Computed values

Within LDA, GaAlP2 [P-4m2] (-1% biaxial strain in the (001) plane) is found to have an E_strained − E_unstrained of 1.751 meV/atom and an average in-plane stress (tensile positive) of -1.425 GPa.
Within PBEsol, trigonal intermetallic IrPtCo₂Cu₂ [P3m1, No. 156] (+1.5% strain along the [0001] axis, no transverse cell relaxation) is found to have an avg. NN distance r_NN of 2.545 angstrom, a shortest Pt–X distance (X in the first shell) of 2.625 angstrom and a distance from Pt to its farthest first-shell neighbor of 2.706 angstrom.
A 2D slab of SnMgO₂ (tin magnesium oxide) was studied in PBEsol, where its valence band maximum below the vacuum level equals 5.19 eV.
Within PBE, rhombohedral LiNbO₃ [R3c, No. 161] ([0001] axis strained uniaxially by -1.2%) is found to have an a of 5.201 angstrom, a lattice constant c of 13.83 angstrom, a ρ of 4.545 g/cm^3, an avg. NN distance r_NN of 1.925 angstrom, a shortest Li–X distance (X in the first shell) of 2.079 angstrom and a distance from Li to its farthest first-shell neighbor of 2.263 angstrom. Measurements on unstrained LiNbO3 (R3c) find a density of 4.644 g/cm³ (single crystal, congruent composition). Measurements on unstrained LiNbO3 (ferroelectric, R3c) find a = 5.15, c = 13.863 Å (single crystal, hexagonal axes).
WSnS4 [P-6m2] was studied in LAK (remark: doubtful: it includes the strain energy of another functional's geometry), where its formation enthalpy equals -0.41 eV atom⁻¹.
monoclinic Cu₂InAlO₄ (copper indium aluminum oxide) [C2/m, No. 12] was studied in SevenNet-0+D3(BJ) (machine-learned potential), where its VRH shear modulus G equals 45.63 GPa, its Young's modulus (Voigt–Reuss–Hill average) equals 124.0 GPa, its Poisson's ratio (Hill) equals 0.359, its isotropic aggregate V_P equals 5.988 km s⁻¹, its S-wave velocity of the polycrystalline material equals 2.812 km s⁻¹ and its Debye temperature derived from elastic moduli equals 411.9 K.
Within PBE, hexagonal MgS (magnesium sulfide) [P6₃mc, No. 186] (remark: without LO-TO splitting) is found to have a highest phonon wavenumber at q = 0 (without LO–TO splitting) of 405 cm-1. Experimentally, MgS (Fm-3m) has a highest zone-centre phonon of 240 cm⁻¹ (infrared spectroscopy).
InGa2P3 [P3m1] (+0.5% biaxial strain in the (0001) plane) was studied in PBEsol, where its electron band mass equals 0.09 m₀.